Computed values

* Sn2GeSi2 [P1], neutral Sn-on-Ge antisite (next to 2 Si and 2 Sn), 30-atom cell, from the pure elements: optB86b-vdW (remark: doubtful: it includes the strain energy of another functional's geometry) formation energy 0.1 eV
* Au2AgIn2Sn [P-4m2], Pd substituting for Sn, 1 in 4: r2SCAN density of states within about 0.4 eV of the Fermi level 0.360 states/eV per atom
* triclinic US2O9 [P-1, triclinic], N dopant on an O site (NO) (site 2 of 9), 5.56% N: PBEsol+SOC net spin moment of the cell 0.973 μB, largest spin moment on one atom 0.592 μB, largest orbital moment on one atom, in size 0.139 μB
* orthorhombic LuScFe4C4 [F222, orthorhombic]: SOGGA11 volume 11 Å³/atom
* wurtzite ZnSe [P63mc]: DD-r²SCANH theoretical widest gap near the Fermi level 2.949 eV, theoretical gap between filled and empty levels 2.949 eV [experiment: band gap = 2.87 eV (at 15 K, by transmission spectroscopy, on a single crystal)]
* monoclinic TiPd2Au4 [C2/m, monoclinic], Sc dopant on a Ti site (ScTi), 1 in 4: PBEsol substitution energy -0.9 eV
* monoclinic Rh2CuAl8 [C2/m, monoclinic], neutral Cu antisite on the Rh site (CuRh), 33-atom cell, from the pure elements: HSE06 (remark: doubtful: it includes the strain energy of another functional's geometry) formation energy 2.5 eV
* tetragonal Cs2PbCl2At2 [I4/mmm, tetragonal], (100) surface, 5.7 Å film: PBEsol theoretical band gap 2.9 eV
* tetragonal CeOsSi3 [I4mm, tetragonal], (100) surface, 8.3 Å film: HSE06 theoretical band gap 0.0 eV
* Sc5S7 [C2/m], neutral S vacancy (site 2 of 4), 36-atom cell, Sc-rich: PET-OMAD-S (machine-learned potential) formation energy 0.3 eV
* Hf2GeSb [R3m], neutral N interstitial, 28-atom cell: HISS density of states within about 0.4 eV of the Fermi level 0.342 states/eV per atom
* orthorhombic ordered W0.75Mo0.25N [Pmn2_1, orthorhombic]: vdW-DF2 density of states within about 0.4 eV of the Fermi level 0.548 states/eV per atom
* monoclinic GaTe, free-standing 2D crystal, 2 layers: r²SCAN+D3(BJ) ionization potential 5.2 eV [experiment: GaTe (C2/m): ionisation energy = 4.95 eV]
* orthorhombic La3PAs2 [Immm, orthorhombic], (010) surface, 12.1 Å film: BEEF-vdW electron affinity 3.9 eV
* cubic ordered Sr0.5Ca0.5Ga2 [F-43m, cubic]: PBEsol bulk modulus 51 GPa
* K8Au4P2BiSb [Imm2]: r²SCAN0 (remark: doubtful: it includes the strain energy of another functional's geometry) energy of mixing from K4Au2PBi and K4Au2PSb in the Amm2 structure 0.162 meV/atom
* orthorhombic TaFeSi [Pnma, orthorhombic], (100) surface, 9.2 Å film: HSE06 density of states within about 0.2 eV of the Fermi level 0.309 states/eV per atom, spin polarisation near the Fermi level 9.59 %, largest spin moment on one atom 2.985 μB
* trigonal MgHg2Zn3Te6 [P3m1, trigonal], neutral Te monovacancy (VTe) (site 5 of 6), 48-atom cell, from the pure elements: PBEsol formation energy 1.8 eV
* SrCuAl2 [R-3m], Eu substituting for Sr, 1 in 8: HSE06 density of states within about 0.4 eV of the Fermi level 0.430 states/eV per atom, spin polarisation near the Fermi level -7.93 %, net spin moment of the cell 9.393 μB, largest spin moment on one atom 7.100 μB
* stannite-type Cu2ZnGeS4, Ru dopant on a Cu site (RuCu), 1 in 8: r2SCAN lattice constant a 5.291 Å, lattice constant c 10.69 Å, mean distance from the doped site to its 4 nearest neighbours 2.348 Å, change in volume per atom 1.028 %
* Ba3AuAg3, thin (100)-oriented layer, about 11 Å thick (on the ordered crystal's own axes): r2SCAN theoretical band gap 0.0 eV
* trigonal TiSn3S8 [P3m1, trigonal], neutral S antisite on the Sn site (SSn) (site 3 of 3), 48-atom cell, from the pure elements: r²SCAN+D3(BJ) (remark: doubtful: the cells may differ in a second way, such as a distortion that only some of them made, so their differences needn't come from the stated change) formation energy 3.3 eV
* rhombohedral In2ZrBr6 [R-3, rhombohedral]: r²SCAN+rVV10 (remark: doubtful) hole mass (harmonic mean over directions) 0.966 m_e
* Mn3Ge [P63/mmc], Be substituting for Ge, 25% Be: PBEsol (remark: doubtful: the cells may be in different spin or electronic states, so their differences needn't come from the stated change) density of states within about 0.4 eV of the Fermi level 1.230 states/eV per atom, spin polarisation near the Fermi level 15.30 %, net spin moment of the cell 8.301 μB, largest spin moment on one atom 1.524 μB